With r2SCAN meta-GGA, we obtain for FeSi-type OsSi in P213 a bulk modulus K of 224 GPa.

With DFT (PBE), we obtain for tetragonal lanthanum arsenide (La2As) in I4/mmm a density of 6.74 g/cm^3, an E_compound − E_competing phases of 61 meV per atom, a cohesive energy E_c of 4.80 eV/atom and a total density of states (TDOS) at E_F of 1.36 per eV per atom.

With r2SCAN+U, we obtain for tetragonal lanthanum cerium nickel oxide (La2CeNiO6) in P4/mmm an E_form of -3.20 eV/atom.

With DFT (PBE), we obtain for the (211) face of tetragonal Sc2Ru intermetallic in I4/mcm a surface energy of 1.36 J/m^2.

With VASP (PBEsol), we obtain for GaSe, doped with 10^18 cm⁻³ Zn, grown at 800 °C with anion share 1 a log₁₀ of the valence-band hole concentration in cm⁻³ of 17.68 and a dopant chemical potential relative to saturation of -0.0839 eV.

With r2SCAN+rVV10, we obtain for CrIBr2 in C2/m (remark: the magnetic order is undecided) a net magnetic moment μ of 0.75 μB per atom.

With VASP (r2SCAN) with the Fermi model, we obtain for 20 nm of Si with 4×10¹⁹ cm⁻³ As on 1×10¹⁸ cm⁻³ In, after 2 s at 900 °C with 3 times the interstitials a dopant drive-in of 1.03 nm, a sheet resistance R_s of 1080 Ω/sq, a profile abruptness at X_j of 0.446 nm/decade and a surface active concentration C_act of 3.84 10¹⁹ cm⁻³.

With r2SCAN meta-GGA, we obtain for cubic MgNi2Ga intermetallic in Fm-3m an E_form of -0.31 eV/atom.

Calculations on the (011) face of orthorhombic NbPS in Immm with DFT (PBE) yield a surface energy of 0.35 J/m^2.

Calculations on SrHf(BO3)2 in R-3 with r2SCAN+rVV10 yield an E_form of -3.24 eV/atom.

With r2SCAN meta-GGA, we obtain for trigonal Rb2Pd2Pt intermetallic in P-3m1 a calculated band gap E_g of 0.00 eV.

With PBE with harmonic transition-state theory and trapping, we obtain for H in W with 20 ppm Hf at 270 °C a log10 of the apparent diffusion coefficient in m²/s of -8.530 and a log₁₀[Φ/(mol m⁻¹ s⁻¹ Pa^(−1/2))] of -18.07.

In experiments on CaAl2O4 (P21/c), the volume is 12.76 Å³/atom (diffraction) and the formation enthalpy is -560 kcal/mol, or -3.47 eV/atom (298 K). Calculations on CaAl2O4 in P21/m (compare: structure) with RPBE yield a V_0 (RPBE) of 11.38 Å^3/atom and a RPBE enthalpy of formation ΔH_f at 0 K of -2.831 eV/atom.

Calculations on rhombohedral yttrium thorium nitride (YThN2) in R-3m with DFT (PBE) yield a density of 8.99 g/cm^3, a cohesive energy E_c of 6.86 eV/atom and a total density of states (TDOS) at E_F of 0.29 per eV per atom.

With learned potential, on a structure that it relaxed and DFT didn't, we obtain for the (101) surface of MgIrSi in Pnma a machine-learning force field (MLFF) adsorption energy ΔE_ads of H at a geometry relaxed only with the MLFF of -0.74 eV, a ML-potential ΔE_ads(CH3) on the ML-relaxed, not DFT-relaxed, structure of -0.15 eV and a MLIP adsorption energy of H relative to that of CH3 (MLIP-relaxed structure, no DFT relaxation) of -0.59 eV.

Calculations on cubic PaAu2Pb intermetallic in Fm-3m with DFT (PBE) yield an E_form of -0.29 eV/atom.